{"formula": "WAlO4", "sg": "C2/m", "xc": "PBEsol", "average volume per atom [Å³/atom]": 9.9, "lab value": "volume 9.78 Å³/atom (diffraction)"}